According to HSE06 hybrid DFT, Co₈Ru (I4/mmm) (remark: doubtful: the cell isn't fully relaxed) has a density of states within about 0.2 eV of the Fermi level of 0.300 states/eV per atom, a spin polarisation near the Fermi level of -30.62 % and a largest spin moment on one atom of 2.190 μB. According to HISS, GeLaSeY (R3m) has a density of states within about 0.2 eV of the Fermi level of 0.103 states/eV per atom. At the r2SCAN meta-GGA level, CrRu₄V₃ (Im3̄m) shows a density of states within about 0.2 eV of the Fermi level of 0.808 states/eV per atom, a spin polarisation near the Fermi level of 65.49 % and a largest spin moment on one atom of 2.967 μB. At the AM05 level, BaSi2 (P6/mmm) (+1% uniaxial strain along [11-20], other dimensions held) shows a density of states within about 0.2 eV of the Fermi level of 0.594 states/eV per atom, a mean Fermi velocity of 5.492 10⁵ m/s, an energy relative to the unstrained cell of 0.675 meV/atom and a uniaxial stress, positive in tension of 0.683 GPa. At the WC level, CoMg₂Sn (P6₃/mmc) (+2% [112̄0] uniaxial strain) shows a density of states within about 0.2 eV of the Fermi level of 0.592 states/eV per atom. According to DFT (PBEsol), Hf2CdC (R-3m) has a density of states within about 0.2 eV of the Fermi level of 0.427 states/eV per atom. At the vdW-DF3-opt1 level, C₂NbV₂ (R3̄m) shows a density of states within about 0.2 eV of the Fermi level of 0.523 states/eV per atom. At the DFT (PBEsol) level, Mo (molybdenum) (Im3̄m) shows a density of states within about 0.2 eV of the Fermi level of 0.617 states/eV per atom, a mean Fermi velocity of 8.032 10⁵ m/s, a Drude plasma energy (mean over directions) of 8.859 eV and a resistivity times mean free path, ρλ (mean over directions) of 5.838 10⁻¹⁶ Ω m². As measured, it has a plasma energy of 5.78 eV (from infrared Drude fit, optical). As measured, Mo (Im-3m) has a product of resistivity and mean free path of 6.2 10⁻¹⁶ Ω m² (film, 295 K, by Fuchs' model, Fuchs-Sondheimer fit of resistivity against thickness).